Within r²SCAN, the (11-1) face of Ba₅Nb₂O₉(O₂) (space group #15) (O-terminated, with Ba₃O₄ beneath, from the bulk band edges) is found to have an IP of 3.53 eV. Within r2SCAN+U, the (001) face of Mn(SeO₃)₂ (space group #14) (O-terminated, with Se beneath, from the bulk band edges) is found to have an IP of 8.30 eV. Within r²SCAN, the (110) surface of ThGeO4 (space group I41/a) (ending in 2 O over ThGe, from the bulk band edges) is found to have an IP of 7.18 eV. The (110) surface of InGa7As8 (space group F-43m) (ending in Ga4As4 over InGa3As4, from the bulk band edges) was studied in HSE, where its IP equals 5.29 eV. The (001) surface of LuAlO3 (space group Pnma) (ending in 2 O over O, from the bulk band edges) was studied in HSE, where its IP equals 7.56 eV. Within r²SCAN, the (110) face of CuAlTeS (space group #24) (CuAlTe₂-terminated, with CuAlS₂ beneath, from the bulk band edges) is found to have an IP of 5.31 eV. Measurements on Ta3N5 (orthorhombic, Cmcm) find an ionisation energy of 6.2 eV (nanostructure, UPS). Within HSE, the (110) face of Ta₃N₅ (space group #63) (terminated by 2 N, with N beneath, from the bulk band edges) is found to have an IP of 6.27 eV. The (010) face of BaSi₆ON₈ (space group #44) (terminated by 2 N, with N beneath, from the bulk band edges) was studied in HSE, where its IP equals 6.75 eV.